[DD-RSH-CAM with spin-orbit coupling] tetragonal Mg5Te4S [I-4m2]: computed Eg = 3.46 eV
[G0W0 with spin-orbit coupling] Al4Sb3As [P-43m]: computed Eg = 1.52 eV
[DD-r2SCANH with spin-orbit coupling] orthorhombic ScGaO3 [Pnma]: computed Eg = 7.21 eV
[r2SCAN+rVV10] alpha-MoSi2: computed Eg = 0.00 eV
[HSEsol] orthorhombic NaScSnO4 [Pmc21]: computed Eg = 4.62 eV
[r2SCAN] tetragonal SrSmAlO4 [I4mm] (remark: 4f levels left out): computed Eg = 3.95 eV
[r2SCANh] inverse spinel Zn2SnO4 [Imma]: computed Eg = 2.57 eV
[r2SCAN+rVV10] Be2Ge2As3P [C2]: computed Eg = 0.89 eV
[HSE06] monoclinic ThW2O8 [C2/c]: computed Eg = 5.54 eV
[HSE06] tetragonal ZnBeSi2N4 [I-4]: computed Eg = 4.79 eV
[G0W0 with spin-orbit coupling] triclinic BaGa2SiS6 [P1]: computed Eg = 4.33 eV; vs experiment: BaGa2SiS6 (alloy, R3): band gap 3.75 eV
[HSE06] monoclinic BaMn2Ru4O11 [C2/c]: computed Eg = 0.09 eV
[r2SCANh] orthorhombic Ca2Nb2O7 [Cmcm]: computed Eg = 3.55 eV; vs experiment: Ca2Nb2O7 (phase not stated): band gap 4.3 eV (powder)
[DD-r2SCANH with spin-orbit coupling] tetragonal InO [I4/mmm]: computed Eg = 2.23 eV
[an optimally tuned hybrid with spin-orbit coupling] tetragonal Be4Te3Se [P-4m2]: computed Eg = 2.83 eV
[r2SCAN+rVV10] orthorhombic Na2AsTe2 [P212121]: computed Eg = 1.35 eV
[HSE06] K2AuP [Cmcm]: computed Eg = 1.48 eV
[DD-r2SCANH with spin-orbit coupling] tetragonal Cu4TiTe4 [I-42m]: computed Eg = 1.41 eV
[DD-r2SCANH with spin-orbit coupling] tetragonal Cd2SeS [I-42d]: computed Eg = 2.14 eV
[HSE06] orthorhombic CaHf5O11 [Cmcm]: computed Eg = 5.73 eV
[HSE06] orthorhombic Ca2CdP2 [Cmc21]: computed Eg = 2.02 eV; vs experiment: optical gap 1.98 eV (at an unstated temperature, by optical measurements)
[r2SCAN] orthorhombic Ba2In2O5: computed Eg = 1.40 eV; vs experiment: optical gap 2.94 eV (at an unstated temperature, by diffuse reflectance spectroscopy, on a polycrystal)
[DD-RSH-CAM with spin-orbit coupling] monoclinic SrMg3SnN4 [Cm]: computed Eg = 2.53 eV
[HSE06] monoclinic Ag2HgGeSeS3 [Cm]: computed Eg = 1.10 eV
[HSE06] tetragonal BaLa2ZnO5 [I4/mcm]: computed Eg = 4.66 eV; vs experiment: optical gap 4.7 eV (roughly, from a Tauc plot for an indirect gap, at an unstated temperature, by diffuse reflectance, on a powder)
[HSE06] Mn8H5 [P-4m2]: computed Eg = 0.00 eV
[DD-RSH-CAM with spin-orbit coupling] cubic Mg3CdTe4 [P-43m]: computed Eg = 3.09 eV; vs experiment: Mg3CdTe4 (alloy, F-43m): band gap 2.8 eV (film)
[r2SCAN+rVV10] raspite-type PbWO4: computed Eg = 3.08 eV; vs experiment: optical gap 3.75 eV (6 K, exciton band from reflectance with Kramers-Kronig analysis)
[HSE06+D3] trigonal Pb2Sb2Te5 [P-3m1]: computed Eg = 0.48 eV
[r2SCAN] orthorhombic CePtSi2 [Cmcm]: computed Eg = 0.00 eV; vs experiment: band gap 0 eV (a metal, no gap)
[r2SCAN+U] tetragonal MgFeGaO4 [P4122]: computed Eg = 2.27 eV
[HSE06] scheelite-type BaMoO4: computed Eg = 5.59 eV; vs experiment: band gap 4.43 eV (Urbach fit of absorption edge)